Ti4RuFe3 [I4/mmm, tetragonal] by r²SCAN → atomic volume 13.2 Å^3/atom
SnPtS4 [P2/c, monoclinic] by PET-OMat-S (machine-learned potential) → atomic volume 22.9 Å^3/atom
C28H18N6 [P-1, triclinic] by HSE06+D3 → atomic volume 9.9 Å^3/atom; vs experimental value: volume 10.11 Å³/atom (273 K, diffraction)
YRu [Pm-3m, cubic], uniaxially strained by -2.25% along [111] by WC → atomic volume 18.9 Å^3/atom
CdSnHg4Zn2Te8 [Cm, monoclinic] by PET-OMat-S (machine-learned potential) → atomic volume 35.2 Å^3/atom
In2Tl2Al3P7 [R3m] by r²SCAN → atomic volume 23.8 Å^3/atom
Ag5Sn [R32, rhombohedral] by AM05 → atomic volume 17.6 Å^3/atom
CsNiRhCl6 [P-31m] by r2SCAN+rVV10 → atomic volume 28.3 Å^3/atom